First-principles data

- Y4BS3 in Pm-3m: GGA-PBEsol volume 19.9 Å³/atom
- W5PtC4 in P-6m2, #187: r2SCAN meta-GGA volume 11.5 Å³/atom
- RbKB24N24(N3)2 in P1, #1: r²SCAN+rVV10 volume 10.9 Å³/atom
- CdI2-type SiS2 in P-3m1, #164: r²SCAN+D4 volume 18.3 Å³/atom [expt.: SiS2 (I-42d): volume = 21.34 Å³/atom (diffraction)]